compound; space group; method; V/N [Å^3/atom]; lab value
In4NPAs2; #25; GGA-PBEsol; 23.7; -
BaZnGe; #63; GGA-PBEsol; 26.6; BaZnGe (P63/mmc): volume 27.68 Å³/atom (diffraction)
ScHfP2; #141; GGA-PBEsol; 17.6; -
Sr2UAg2S5; C2/m; MACE-MPA-0 (machine-learned potential); 24.1; -
SrCu2Sn2; #2; r²SCAN; 22.4; -
Hg2SrZnO4; #10; GGA-PBEsol; 16.3; -
ZnGaAlO4; #74; vdW-DF-cx; 10.2; -
Hg2Zn2S2TeSe; #8; vdW-DF-C09; 25.7; -